DFT results

1. WTaSi4 (space group Cmmm, no. 65), (010) slab, 4.0 Å thick layer: PBEsol vacuum work function 4.45 eV
2. InGa3Al2N6 (space group P3m1), neutral N vacancy (site 4 of 6), 36-atom cell: PBEsol+D3 (remark: doubtful) net μ_spin per cell 0.945 μB
3. B19 CdMg, (110) slab, 4.1 Å thick layer: LDA vacuum work function 3.73 eV
4. ZnAl3 (space group Pm-3m, no. 221), Ni substituting for Al, 1 out of 24: PBE density of states within about 0.4 eV of the Fermi energy 0.394 states/eV per atom
5. hexagonal close-packed Pb, (0001) slab, 5.8 Å thick layer: WC vacuum work function 3.69 eV; vs lab value: Pb (Fm-3m): work function = 4.3 eV (photoelectric effect)
6. W2Nb2S4TeSe3, sheet: PBEsol+SOC density of states within about 0.4 eV of the Fermi energy 0.496 states/eV per atom
7. GeS (space group R3m, no. 160): GLLB-SC calculated lowest direct bandgap 0.716 eV; vs lab value: GeS (Pnma): smallest direct gap = 1.59 eV (single crystal, 295 K, photoreflectance)
8. LiGe (space group I41/amd), (001) surface, 17.1 Å film: PBE vacuum work function 3.11 eV
9. InScN2 (space group P-4m2, no. 115): PBEsol (remark: doubtful: it includes the strain energy of another functional's geometry) mixing enthalpy with respect to F-43m ScN and F-43m InN 5.843 meV atom⁻¹
10. SbAs4 (space group C2/m, no. 12), neutral interstitial As, simulation box of 30 atoms: PBE density of states within about 0.4 eV of the Fermi energy 0.258 states/eV per atom
11. TiZrSi2 (space group Pmn21, no. 31): LDA formation energy per atom -0.94 eV/atom
12. B1 CdO: PBEsol (remark: doubtful) density of states within about 0.4 eV of the Fermi energy 0.054 states/eV per atom
13. TiSiC2 (space group P3m1, no. 156), N substituting for C (site 2 of 6), 1 out of 24: r2SCAN+D3(BJ)-ATM (remark: doubtful: it includes the strain energy of another functional's geometry) substitutional energy -2.55 eV
14. AlIn4As5 (space group Cm, no. 8), (010) slab, 6.5 Å thick layer: r2SCAN (remark: doubtful: it includes the strain energy of another functional's geometry) specific surface energy 0.66 J m⁻²
15. omeiite (OsAs2) (space group Pnnm), neutral As vacancy, 24-atom cell: r2SCAN mean outward displacement of first-shell atoms from the defect site 0.168 Å, largest host-atom relaxation distance 0.277 Å
16. tetragonal ZrOS: r2SCAN+D3(BJ)-ATM cell volume per atom 13.7 Å³/atom; vs lab value: ZrOS (P213): volume = 15.40 Å³/atom (diffraction)
17. AlInNSb (space group R3m, no. 160), neutral missing Sb atom, 28-site supercell, all Δμ = 0 relative to the elemental phases: PET-OMAD-S (machine-learned potential) formation energy E_f 0.53 eV
18. Zn6S4SeTe (space group P3m1, no. 156), neutral missing Zn atom (site 3 of 6), 36-site supercell, all Δμ = 0 relative to the elemental phases: PBEsol formation energy E_f 2.76 eV
19. Al3Lu (space group P63/mmc, no. 194), (0001) slab, 9.2 Å thick layer: r2SCAN+rVV10 density of states within about 0.2 eV of the Fermi energy 0.614 states/eV per atom
20. Na3InCo2O6 (space group C2/m): LDA cell volume per atom 9.9 Å³/atom
21. C54 TiGe2 (space group Fddd), (100) surface, 3.7 Å film: revPBE calculated band gap Eg 0.00 eV; vs lab value: bulk TiGe2 (Fddd): band gap = 0 eV (metallic, no gap)
22. In3PAs2 (space group Imm2), Ge substituting for In (next to 2 As and 2 P), 6.67% Ge: r2SCAN a 4.260 Å, cell parameter along the b axis 12.82 Å, c lattice constant 6.025 Å, average nearest-neighbor distance at the 4-coordinate dopant site 2.499 Å, volumetric strain based on volume per atom -0.414 %
23. HfTiCN (space group R3m, no. 160), (11-20) slab, 9.4 Å thick layer: r2SCAN+SOC vacuum work function 3.23 eV
24. Al2GaN3 (space group P3m1), Cd substituting for Al (site 1 of 4), 1 in 16: r2SCAN+rVV10 net μ_spin per cell 1 μB, maximum local spin moment 0.225 μB